DFT results

| crystal | space group | system | functional | result | observed |
|---|---|---|---|---|---|
| RuPtNi2Si4 | Pm | -1.5% uniaxial strain along [100] | GGA-PBE | density of states within about 0.2 eV of the Fermi level 0.404 states/eV per atom; energy relative to the unstrained cell 1.493 meV/atom; uniaxial stress, positive in tension -1.621 GPa | - |
| BaSnTi2O6 | Amm2 | - | r²SCAN | volume 12.9 Å³ per atom | - |
| SnMoS5 | Pmn21 | - | GGA-PBEsol | density of states within about 0.4 eV of the Fermi level 0.386 states/eV per atom | - |
| PbBi2TiO6 | R3 | (0001) biaxial strain, ε = -1% | GGA-PBEsol | lowest optical phonon at the zone centre (negative if imaginary) 75.02 cm⁻¹; mean electronic relative permittivity 7.622; long-wavelength refractive index (mean over directions) 2.761; birefringence (extraordinary less ordinary index) -0.203 | - |
| FeCoNi2 | F-43m | - | r²SCAN | density of states within about 0.2 eV of the Fermi level 0.957 states/eV per atom; mean Fermi velocity 2.854 10⁵ m/s; spin polarisation near the Fermi level -72.59 %; largest spin moment on one atom 2.926 μB | - |
| h-BN | - | (0001) biaxial strain, ε = -1% | DFT-LDA | volume 8.6 Å³ per atom | unstrained BN (P63/mmc): volume 9.04 Å³/atom (diffraction) |
| Na2CoPbO4 | C2/m | - | GGA-PBE | largest spin moment on one atom 2.608 μB | - |
| trigonal Se | P3221 | (0001) biaxial strain, ε = +0.8% | PBE+D3(BJ) | lattice constant a 4.090 Å; lattice constant c 5.110 Å; density 5.314 g/cm³; mean distance to the nearest neighbour 2.438 Å; shortest distance from Se to its first shell of neighbours 2.438 Å; longest distance from Se to its first shell of neighbours 2.438 Å | unstrained Se (grey hexagonal, P3121): a = 4.366, c = 4.959 Å; unstrained Se (hexagonal chains, P3121): density 4.81 g/cm³ (298 K) |